First-principles data

hybrid DFT (HSE06) gives tetragonal AgMg2AlTe4 in No. 121 (under 1.5 GPa pressure) a theoretical electronic band gap of 2.79 eV.
hybrid DFT (HSE06) predicts that orthorhombic silver tetrathioarsenate (Ag3AsS4) in No. 31 has a cell volume per atom of 23.0 Å^3/atom. In the lab, it shows a volume of 22.33 Å³/atom (diffraction).
hybrid DFT (HSE06) predicts that tetragonal Ti3CuZn2 in No. 123 has a wavenumber of the lowest-lying optical phonon at the Brillouin zone centre (negative if imaginary) of 103.2 1/cm.
rigid-ion Morse (force field) predicts that α-SrSiO3 in C2/c (+0.8% biaxial strain in the (100) plane) has an E_strained − E_unstrained of 0.656 meV atom⁻¹ and a mean in-plane stress (negative in compression) of 0.848 GPa.
DFT (LDA) predicts that tetragonal Ti2Ni in No. 139 has a density of states within about 0.2 eV of the Fermi energy of 0.746 states/eV per atom and an average electron speed at the Fermi level of 3.382 10⁵ m/s.
BEEF-vdW predicts that orthorhombic ZrMoSe4 in No. 59 (with the lattice vectors of ZrMoS4) has a density of states within about 0.4 eV of the Fermi energy of 0.619 states/eV per atom.
vdW-DF3-opt1 predicts that rhombohedral ordered Cd0.5Hg0.5Se0.75Te0.25 in No. 160 has a theoretical electronic band gap of 0.00 eV.
MACE-MPA-0 (machine-learned potential) gives trigonal Cr2FeIr9 in No. 164 a Hill shear modulus of 221.7 GPa, an isotropic Young's modulus in the Voigt–Reuss–Hill (VRH) scheme of 547.1 GPa, a max. Γ phonon freq. (computed cell) of 221.9 1/cm, an E_mix (ref. FeIr3 and CrIr3, both Pm-3m) of -10.03 meV atom⁻¹, a ν_H of 0.234 and a longitudinal sound speed in the polycrystalline material of 5.850 km s⁻¹.
DFT (LDA) gives hexagonal CaIrB in No. 187 a ΔE_f of -0.59 eV atom⁻¹.
GFN1-xTB (tight binding) gives Ga5P2As2Sb in R3m a wavenumber of the lowest-lying optical phonon at the Brillouin zone centre (negative if imaginary) of 27.09 1/cm.
vdW-DF2 gives rhombohedral HIrSSe in No. 160 a C44 of -1.88 GPa.
DFT (LDA) predicts that MnNi7 in Fm-3m (-0.75% biaxial strain in the (001) plane) has a density of states within about 0.2 eV of the Fermi energy of 1.444 states/eV per atom, a spin polarization ratio near the Fermi energy of -45.52 % and a largest atomic spin magnetic moment of 3.016 μ_B.